Hf3 S2 Se1 Te3 [R3, no. 146]
functional: HSE06+D3(BJ)
remark: doubtful: the gap is so narrow that the bands may be crossed or inverted
calculated energy band gap: 0.07 eV

Br1 Cl1 H2 Na4 O2 [Pm, no. 6], -3% uniaxial strain along [010], other dimensions held
functional: PET-OMat-S (machine-learned potential)
E_strain: 3.251 meV atom⁻¹
uniaxial normal stress (compression negative): -2.130 GPa

Al4 Cu5 Hf1 [P4/mmm, no. 123]
functional: DFT (LDA)
remark: doubtful: it includes the strain energy of another functional's geometry
formation enthalpy: -0.18 eV/atom

Br6 Cd1 Cs1 Y1 [P312, no. 149]
functional: DFT-r2SCAN
wavenumber of the lowest-lying optical phonon at the Brillouin zone centre (negative if imaginary): 31.32 1/cm
average high-frequency dielectric constant: 2.823
orientationally averaged refractive index in the long-wavelength limit: 1.680
refractive index difference n_e − n_o: -0.117

MgAlB4 [P6/mmm]
functional: DFT (LDA)
density of electronic states g(E) within roughly 0.2 eV on either side of the Fermi level: 0.114 states/eV per atom

Ge9 Pb1 [R3m, no. 160]
functional: MACE-MPA-0 (machine-learned potential)
remark: without LO-TO splitting
highest-frequency Γ mode without LO–TO splitting: 263 1/cm

Ga1 In1 N2 [R-3m, no. 166]
functional: DFT-PBEsol
calculated energy band gap: 0.52 eV
experiment: In0.5Ga0.5N (alloy, wurtzite, P63mc): band gap = 1.75 eV (film, 295 K, optical absorption)

La1 Nb2 O8 Sc1 [I-4, no. 82]
functional: SevenNet-0+D3(BJ) (machine-learned potential)
atomic volume: 12.6 Å^3/atom

In1 Pd1 Ti1 [P63/mmc, no. 194]
functional: MACE-MPA-0 (machine-learned potential)
Hill shear modulus: 31.95 GPa
Young's modulus (Voigt–Reuss–Hill average): 87.39 GPa
C11: 185.4 GPa
C12: 117.5 GPa
C13: 59.53 GPa
C33: 163.6 GPa

Ag8 Ga1 [I4/mmm, no. 139]
functional: DFT-HSE06
calculated energy band gap: 0.00 eV

Cu1 Ge3 La3 [Imm2, no. 44]
functional: DFT-HSE06
density of electronic states g(E) within roughly 0.2 eV on either side of the Fermi level: 0.703 states/eV per atom

Al1 Ga1 Sn1 Y1 [Pmmm, no. 47]
functional: DFT-HSE06
remark: doubtful: it includes the strain energy of another functional's geometry
formation enthalpy: -0.49 eV/atom

Ge1 Si3 [P-3m1, no. 164]
functional: GFN1-xTB (tight binding)
wavenumber of the lowest-lying optical phonon at the Brillouin zone centre (negative if imaginary): 57.72 1/cm

H1 I2 Tl1 [I4/mcm, no. 140]
functional: MACE-MPA-0 (machine-learned potential)
formation enthalpy: -0.47 eV/atom

LiInGeF6 [P312]
functional: SCAN+rVV10
calculated energy band gap: 4.10 eV

TaN [Pm-3m]
functional: SCAN
atomic volume: 12.5 Å^3/atom
experiment: TaN (P6/mmm): volume = 11.31 Å³/atom (diffraction)

Ag1 W1 Zr1 [P4/nmm, no. 129]
functional: WC
density of electronic states g(E) within roughly 0.2 eV on either side of the Fermi level: 0.643 states/eV per atom

Ca2 Ga1 Ir1 Ru1 Si1 [Pmm2, no. 25], +4.5% shear strain between [010] and [100]
functional: mBEEF
calculated energy band gap: 0.00 eV

CsRbPtH2 [R3m]
functional: RPA@r2SCAN
formation enthalpy: -0.33 eV/atom

Cu2 Ge1 Mn1 Se4 [I-42m, no. 121]
functional: DFT-r2SCAN
a: 5.680 angstrom
cell length c: 11.06 angstrom
theoretical density: 5.308 g cm⁻³
nearest-neighbor distance averaged over all atoms: 2.422 angstrom
mean nearest-neighbour (NN) distance of copper for a coordination number of 4: 2.403 angstrom
experiment: Cu2 Ge1 Mn1 Se4 (orthorhombic, Pmn21): density = 5.26 g/cm³ (calculated from lattice parameters)

Ni2ScGe2 [I4/mmm]
functional: optB88-vdW
formation enthalpy: -0.54 eV/atom

C1 Cr1 Ta1 [P3m1, no. 156]
functional: DFT-r2SCAN
remark: doubtful: the cells may be in different spin or electronic states, so their differences needn't come from the stated change
atomic volume: 11.8 Å^3/atom

Mo3 Ni2 V3 [R32, no. 155]
functional: DFT-r2SCAN
atomic volume: 13.5 Å^3/atom

As1 Cs2 Li1 Na3 Sb1 [Pm, no. 6]
functional: DFT-r2SCAN
wavenumber of the lowest-lying optical phonon at the Brillouin zone centre (negative if imaginary): 28.65 1/cm

Al1 Cu2 Ga1 Zr2 [P-6m2, no. 187]
functional: DFT-PBEsol
density of electronic states g(E) within roughly 0.2 eV on either side of the Fermi level: 0.823 states/eV per atom
Hill shear modulus: 69.36 GPa
Young's modulus (Voigt–Reuss–Hill average): 176.6 GPa
C11: 238.9 GPa
C12: 79.30 GPa
C13: 97.43 GPa

Ge1 In1 O7 Si1 Y1 [P1, no. 1]
functional: DFT-PBEsol
average high-frequency dielectric constant: 3.572
orientationally averaged refractive index in the long-wavelength limit: 1.890

Au5 Sc1 [P-62m, no. 189]
functional: PET-OMat-S (machine-learned potential)
C44: 18.24 GPa
Poisson's ratio ν_H in the Hill approximation: 0.416
longitudinal sound velocity v_l (polycrystalline): 3.087 km s⁻¹
S-wave velocity of the polycrystalline material: 1.171 km s⁻¹
Debye temperature from elastic constants: 150.1 K

hexagonal InFeO3, at 12 GPa
functional: DFT-r2SCAN
remark: not the ground state
wavenumber of the lowest-lying optical phonon at the Brillouin zone centre (negative if imaginary): 80.46 1/cm

In5 P4 Sb1 [Cm, no. 8]
functional: DFT-HSE06
calculated energy band gap: 0.74 eV

B1 Ba1 O3 [P1, no. 1]
functional: DFT-PBEsol
total (electronic + ionic) dielectric constant: 8.7

Cd2 O6 P1 Y1 [R-3, no. 148]
functional: DFT-r2SCAN
directional harmonic mean hole mass ⟨1/m_h*⟩⁻¹: 3.268 mₑ

Ba2 Rh1 [Fm-3m, no. 225], on the lattice of Sr2Rh
functional: DFT-r2SCAN
remark: without LO-TO splitting
highest-frequency Γ mode without LO–TO splitting: 90 1/cm